DFT results

crystal, space group, system, method, net magnetization [μ_B/atom], measured
EuNi2Si, No. 62, -, PBE+U, 1.74, -
Na4Fe3ZnAs4, No. 25, +1% [100] uniaxial strain, WC, 0.65, -
ordered Hf0.5Ti0.5Ta0.5Nb0.5O4, No. 35, -, TPSS, 0.17, -
MnSb, No. 194, P = 7.5 GPa, TPSS, 1.16, MnSb (P63/mmc) at ambient pressure: net moment 1.8 μB/atom